Simulation summary

Formula, Space group, Theory, Remark, Computed energy band gap [eV], experiment
tetragonal RbAuSn3, I4mm, r2SCAN meta-GGA, -, 0.00, -
TlPd2Te3, P-3m1, HSE06 hybrid DFT, -, 0.00, -
trigonal Ba2ZrN2, P-3m1, r2SCAN+rVV10, -, 0.00, -
monoclinic Ga2AlAsTe3, Cm, HSE06 hybrid DFT, -, 0.83, -
tetragonal Cu16Cd8Sn7MoTe32, I-42m, HSE06 hybrid DFT, -, 0.83, -
orthorhombic CdAsP, I212121, HSEsol, -, 1.16, -
monoclinic Li2Cu4S3, C2/m, HSE06 hybrid DFT, -, 0.95, -
tetragonal RbBa23Sr8O32, P4/mmm, r2SCAN0, -, 1.54, -
monoclinic Li3ReN3, P21/c, r2SCAN meta-GGA, -, 2.00, -
monoclinic YCuTe2, P2/m, HSE06 hybrid DFT, -, 0.69, "YCuTe2 (low-temperature trigonal, P-3m1): band gap 0.6 eV (ceramic)"
triclinic C5H4O2N4, P-1, r2SCAN+rVV10, -, 2.37, -
α-GaO(OH), Pnma, QSGW, -, 7.80, GaO(OH) (Pnma): band gap 5.27 eV (film)
NaCaMnH6, F-43m, HSE06 hybrid DFT, -, 2.69, -
monoclinic zinc metasilicate pyroxene, -, DD-r2SCANH with spin-orbit coupling, -, 7.43, -
rhombohedral NaYTe2, R-3m, DD-RSH-CAM with spin-orbit coupling, -, 1.87, -
orthorhombic Sc2TiO5, Cmc21, HSE06 hybrid DFT, -, 4.98, -
hexagonal Y7Pt3, P63mc, r2SCAN meta-GGA, -, 0.00, "band gap 0 eV (D10_2, a metal, no gap)"
hexagonal LiBaP, P63/mmc, r2SCAN+rVV10, -, 1.32, -
orthorhombic HfNb2Tc, Immm, r2SCAN meta-GGA, -, 0.00, -
LaTmO3, Pnma, HSE06 hybrid DFT, 4f levels left out, 6.46, -
monoclinic GaAl2P3, Cc, DD-r2SCANH with spin-orbit coupling, -, 2.49, -
monoclinic Sn2Te5, C2/m, evGW0, -, 0.51, -
orthorhombic Cs3OCl, Pnma, HSE06 hybrid DFT, -, 3.06, -
triclinic Mg8Hg3GeS12, P1, r2SCANh, -, 1.82, -